* tetragonal BeMgGeTe4 [I-4, #82]: r2SCAN (remark: without LO-TO splitting) highest phonon wavenumber at q = 0 (without LO–TO splitting) 435 cm^-1
* orthorhombic Ag2GeS3 [Cmc21, #36]: PBEsol (remark: without LO-TO splitting) highest phonon wavenumber at q = 0 (without LO–TO splitting) 402 cm^-1
* NbSnS2Se2 [P-6m2], at 2 GPa: rVV10 (remark: without LO-TO splitting) highest phonon wavenumber at q = 0 (without LO–TO splitting) 352 cm^-1
* wurtzite boron monophosphide, -2.4% [0001] uniaxial strain: PBEsol (remark: without LO-TO splitting) highest phonon wavenumber at q = 0 (without LO–TO splitting) 833 cm^-1 [observed: unstrained BP (zinc blende, F-43m): highest zone-centre phonon 794 cm⁻¹ (300 K, Raman scattering)]
* rhombohedral InB4NP4 [R3m, #160], same cell size and shape as InB4NAs4: PET-MAD-S 1.6 (machine-learned potential) (remark: without LO-TO splitting) highest phonon wavenumber at q = 0 (without LO–TO splitting) 816 cm^-1
* cubic Ni6In2N [Fm-3m, #225]: PET-OMat-S (machine-learned potential) (remark: without LO-TO splitting) highest phonon wavenumber at q = 0 (without LO–TO splitting) 532 cm^-1
* hexagonal Mo3Rh2Co [P-6m2, #187]: PBEsol (remark: without LO-TO splitting) highest phonon wavenumber at q = 0 (without LO–TO splitting) 242 cm^-1
* CsInO2 [R-3m]: MACE-MPA-0 (machine-learned potential) (remark: without LO-TO splitting) highest phonon wavenumber at q = 0 (without LO–TO splitting) 407 cm^-1
* orthorhombic cobalt phosphosulphide (CoPS) [Pmn21, #31], +2% [100] uniaxial strain: r2SCAN (remark: without LO-TO splitting) highest phonon wavenumber at q = 0 (without LO–TO splitting) 469 cm^-1
* rhombohedral YCd2AsO6 [R3, #146]: r2SCAN (remark: without LO-TO splitting) highest phonon wavenumber at q = 0 (without LO–TO splitting) 739 cm^-1
* Na2CdF6 [Fm-3m]: r2SCAN (remark: without LO-TO splitting) highest phonon wavenumber at q = 0 (without LO–TO splitting) 516 cm^-1
* hexagonal cobalt cyanamide (CoCN2) [P63/mmc, #194]: r2SCAN (remark: without LO-TO splitting) highest phonon wavenumber at q = 0 (without LO–TO splitting) 1990 cm^-1
* orthorhombic YPt2Ag3 [Imm2, #44]: PBEsol (remark: without LO-TO splitting) highest phonon wavenumber at q = 0 (without LO–TO splitting) 286 cm^-1
* tetragonal VPdNi2Ge2 [P4mm, #99]: r2SCAN (remark: without LO-TO splitting) highest phonon wavenumber at q = 0 (without LO–TO splitting) 291 cm^-1
* trigonal ScAg2InO4 [P-3m1, #164]: PBEsol (remark: without LO-TO splitting) highest phonon wavenumber at q = 0 (without LO–TO splitting) 658 cm^-1
* rhombohedral BeZnSe2 [R-3m, #166]: PBEsol (remark: without LO-TO splitting) highest phonon wavenumber at q = 0 (without LO–TO splitting) 358 cm^-1
* tetragonal ScZrTaO6 [P42nm, #102], +1.2% isotropic strain within the (001) plane: HSE06 (remark: without LO-TO splitting) highest phonon wavenumber at q = 0 (without LO–TO splitting) 823 cm^-1
* TiMnCoSn [F-43m], +3% biaxial strain in the (001) plane, other dimensions held: HSE06 (remark: without LO-TO splitting) highest phonon wavenumber at q = 0 (without LO–TO splitting) 273 cm^-1
* SrAgSi [P63/mmc], on the lattice of SrCuSi: HISS (remark: without LO-TO splitting) highest phonon wavenumber at q = 0 (without LO–TO splitting) 372 cm^-1
* Ag5Al [P4/mmm], -0.75% uniaxial strain along [100]: r2SCAN (remark: without LO-TO splitting) highest phonon wavenumber at q = 0 (without LO–TO splitting) 244 cm^-1
* trigonal caesium zirconium chloride (Cs2ZrCl6) [P-3m1, #164], +0.5% [1-100] uniaxial strain: PET-OMAD-S (machine-learned potential) (remark: without LO-TO splitting) highest phonon wavenumber at q = 0 (without LO–TO splitting) 313 cm^-1
* cubic Ti6PdAg [Pm-3, #200]: EAM (force field) (remark: without LO-TO splitting) highest phonon wavenumber at q = 0 (without LO–TO splitting) 386 cm^-1
* tetragonal Nb3Te2 [I4/mmm, #139], +2% isotropic strain within the (001) plane: rev-vdW-DF2 (remark: without LO-TO splitting) highest phonon wavenumber at q = 0 (without LO–TO splitting) 257 cm^-1
* orthorhombic La2PtAgZn4 [Amm2, #38]: SevenNet-l3i5 (machine-learned potential) (remark: without LO-TO splitting) highest phonon wavenumber at q = 0 (without LO–TO splitting) 179 cm^-1
* rutile hafnium(IV) oxide [P42/mnm, #136], +1% isotropic strain within the (001) plane: PBEsol (remark: without LO-TO splitting) highest phonon wavenumber at q = 0 (without LO–TO splitting) 780 cm^-1 [observed: unstrained HfO2 (P21/c): highest zone-centre phonon 773 cm⁻¹ (Raman scattering)]
* tetragonal TaCu2 [I4/mmm, #139]: PBEsol (remark: without LO-TO splitting) highest phonon wavenumber at q = 0 (without LO–TO splitting) 231 cm^-1
* HfCo2Ga [Fm-3m]: HSE06 (remark: doubtful; without LO-TO splitting) highest phonon wavenumber at q = 0 (without LO–TO splitting) 210 cm^-1
* Cd5SSeTe3 [R3m], +0.8% uniaxial strain along [0001]: PBEsol (remark: without LO-TO splitting) highest phonon wavenumber at q = 0 (without LO–TO splitting) 265 cm^-1
* MoPtAl2 [P4/mmm], -2% biaxial strain in the (001) plane: PBEsol (remark: without LO-TO splitting) highest phonon wavenumber at q = 0 (without LO–TO splitting) 363 cm^-1
* cubic TiMo2Mn [F-43m, #216]: r2SCAN (remark: without LO-TO splitting) highest phonon wavenumber at q = 0 (without LO–TO splitting) 292 cm^-1
* trigonal Na3In3SeS5 [P31m, #157]: r2SCAN (remark: without LO-TO splitting) highest phonon wavenumber at q = 0 (without LO–TO splitting) 283 cm^-1
* orthorhombic Ga3AlP2As2 [Pmm2, #25], external pressure of 1 GPa: r2SCAN (remark: without LO-TO splitting) highest phonon wavenumber at q = 0 (without LO–TO splitting) 434 cm^-1